Calculated properties

Measurements on Fe2O(PO4) (I41/amd) find a volume of 11.13 Å³/atom (17 K, diffraction).
Q: What does r²SCAN give for Fe2O(PO4) (I41md)?
A: The volume per atom is 11.2 Å3/atom.

Task: estimate the GGA-PBE result for NbFeAs (No. 62).
Answer: ρ_calc 8.80 g/cm^3, formation energy with respect to competing phases 37 meV atom⁻¹, E_coh 5.44 eV/atom and N(E_F) 0.34 per eV per atom

Task: estimate the PBE+U result for MnV2O6 (No. 12) (remark: the magnetic order is undecided).
Answer: maximum atomic magnetic moment μ_max 4.17 μ_B, saturation magnetization 0.46 T and magnetic energy difference ΔE = E_other − E_FM (lowest-energy other order) 0.0 meV per magnetic atom

Q: What does r²SCAN give for NaRuO3 (No. 167)?
A: The ρ_calc is 5.31 g/cm^3 and the E_coh is 4.55 eV/atom.